cubic GaFeMn₂ (#225) / r2SCAN+SOC / local orbital moment on Mn for spin quantisation along the c axis 0.015 Bohr magnetons / local orbital moment on Fe for spin quantisation along the c axis 0.039 Bohr magnetons / m_orb(Mn) for M ∥ a 0.009 Bohr magnetons / m_orb(Fe) for M ∥ a 0.043 Bohr magnetons
Co(O2)F2 (P2/c) / r2SCAN+U+rVV10 / elastic tensor component C15 0.5 GPa
Zr₀.₅₁Mo₀.₃₅Ni₀.₁₄ amorphous alloy / r2SCAN meta-GGA (remark: a learned potential made the glass) / elastic modulus (E) 74.026 GPa
beta-Cu2V2O7 (C2/c), at 300 K / r2SCAN meta-GGA / four-phonon percentage of the total scattering rate of heat-carrying phonons 15 / percent of lattice heat conduction due to interband phonon tunneling 20
monoclinic Sn₅BF₁₃ (#14), Be substitutional on B (BeB), defect formation energy minimized over growth conditions / r2SCAN+rVV10 with HSE06 band edges / formation energy E_f of the defect with charge 0 for a Fermi level at the top of the valence band 0.98 eV
Rb6AuI5 (C2/m), 197Au Mössbauer spectrum / r2SCAN+rVV10 / quadrupole splitting ΔE_Q of Au 0.02 mm/s / V_zz(Au) 0.164 ×10²¹ V/m² / quadrupole asymmetry parameter for gold 0.84
monoclinic TlAu₂Fr₂ (#15), 197Au nuclear gamma resonance (NGR) spectrum / r2SCAN meta-GGA / quadrupole splitting ΔE_Q of Au 1.76 mm/s / V_zz(Au) 16.0 ×10²¹ V/m² / quadrupole asymmetry parameter for gold 0.48
rhombohedral lanthanum aluminium oxide, Mg-vacancy pair (MgAl–VAl) / HSE06 hybrid DFT (remark: a level of Mg_Al–v_Al may be missing; shallow levels aren't counted) / lowest stable charge state -4 e
4H-carborundum (#186), Na substitutional on C (NaC), 2b site (1/3, 2/3, 0.44), under the growth conditions most favorable for the defect / r2SCAN with HSE06 band edges / formation energy E_f of the defect with charge +3 for a Fermi level at the top of the valence band 4.16 eV / formation energy E_f of the defect with charge +2 for a Fermi level at the top of the valence band 5.30 eV / formation energy E_f of the defect with charge +1 for a Fermi level at the top of the valence band 7.33 eV / formation energy E_f of the defect with charge -1 for a Fermi level at the top of the valence band 11.89 eV / formation energy E_f of the defect with charge -2 for a Fermi level at the top of the valence band 15.35 eV
trigonal Ga₂Pt₂ScBa (#164) / r2SCAN meta-GGA / V_zz(Pt) 28.4 ×10²¹ V/m² / quadrupole asymmetry parameter for platinum 0.00
Immm RbO(001) on Pbca PdSe2(001) / r2SCAN+rVV10 with HSE06 band edges / band offset CBM(RbO) − CBM(PdSe₂) 2.42 eV
4H-SiC with an a-Al₀.₉Sn₀.₁O₁.₅₅ overlayer / r2SCAN meta-GGA (remark: a learned potential made the glass) / density of the insulating layer 3.453 g/cm^3 / ε_∞ of the gate dielectric 2.862
orthorhombic NpAuNaSe₃ (#63) / r2SCAN+rVV10 / unsigned quadrupole coupling constant (QCC) of Au 137 MHz / maximum gold nuclear quadrupole resonance (NQR) frequency 69.6 MHz
trigonal PtRh₂Mg₃ (#164) / r2SCAN meta-GGA / V_zz(Pt) 0.44 ×10²¹ V/m² / quadrupole asymmetry parameter for platinum 0.00
orthorhombic CoMgP (#62) / r2SCAN meta-GGA / Weiss temperature θ_W 78 K / maximum magnon velocity 30 km s⁻¹
B2 TlSm / r2SCAN meta-GGA / heat of formation -0.5 eV/atom
monoclinic V₂MnLi₃S₆ (#12) / HSE06 hybrid DFT / computed E_g^dir 1.12 eV
tetragonal PtRh₂W (#139) / r2SCAN meta-GGA / V_zz(W) -0.34 ×10²¹ V/m² / quadrupole asymmetry parameter for tungsten 0.00 / V_zz(Pt) -8.90 ×10²¹ V/m² / quadrupole asymmetry parameter for platinum 0.00
cubic RhRuCr₄ (#216) / r2SCAN meta-GGA / stabilization energy of the best altermagnetic state over the best competing magnetic state 0.2 meV per magnetic atom
beta-lanthanum scandium borate (#155) / GW (G0W0 from r2SCAN) / computed E_gap 7.5 eV
cubic CeKB₁₂ (#225) / r2SCAN meta-GGA / μ_Ce 0.99 Bohr magnetons
orthorhombic AlCoFeB₂ (#38) / r2SCAN+SOC / anisotropy constant K 0.45 MJ/m³ / magnetocrystalline anisotropy energy 0.063 meV per magnetic atom / μ₀H_K 2.0 T / hardness parameter κ 1.32 / theoretical (BH)_max 64 kJ/m³
monoclinic NaBS₂O₈ (#13), for T = 300 K / r2SCAN meta-GGA / four-phonon percentage of the total scattering rate of heat-carrying phonons 16 / percent of lattice heat conduction due to interband phonon tunneling 19
film of Te(10-10) on SiO₂(100) (I-42d) / r2SCAN+rVV10 with HSE06 band edges / band offset VBM(Te) − VBM(SiO₂) 4.97 eV / band offset CBM(Te) − CBM(SiO₂) -2.50 eV
tetragonal cadmium telluromolybdate (#113) / r2SCAN+rVV10 and r2SCAN / conduction-band polaron mass 6.4 m_e
monoclinic Cu₂PbO₂ (#15), based on the r2SCAN crystal structure / G0W0 from PBE / computed E_g^dir 1.61 eV; vs experiment: band gap = 1.7 eV (powder, optical measurement)
film of HgCdTe₂(001) [zincblende (100)] on Ca₂Si(100) / r2SCAN+rVV10 with HSE06 band edges (remark: this method missed its lab check) / band offset VBM(HgCdTe₂) − VBM(Ca₂Si) -0.31 eV / band offset CBM(HgCdTe₂) − CBM(Ca₂Si) -0.61 eV
orthorhombic MnLuCsSe₃ (#63) / r2SCAN+SOC / Mn orbital moment for magnetization along [0.04 1 0] 0.022 Bohr magnetons / orbital moment μ_L of Mn with magnetisation parallel to [1 0 0] 0.020 Bohr magnetons
rhombohedral SnFe₃Ge (#166) / r2SCAN+SOC / anisotropy constant K 0.65 MJ/m³ / magnetocrystalline anisotropy energy 0.10 meV per magnetic atom / μ₀H_K 1.5 T / hardness parameter κ 0.82 / theoretical (BH)_max 239 kJ/m³
double perovskite barium indium tantalate, Ta antisite on the In site (TaIn) / r2SCAN with HSE06 band edges (remark: further charges may be stable) / E_CBM - E(4-/3-) 0.34 eV
KNaLaNbO5 (P4/nmm), W on Nb's site, in the growth that favours it most / r2SCAN with HSE06 band edges / midgap formation energy -1.18 eV
Cu₆Sn₅(110)/Ga₂Te₅(101) interface / r2SCAN+rVV10 (remark: this method failed a lab check: work of separation) / work per unit area to separate the interface into two free surfaces 0.80 J/m2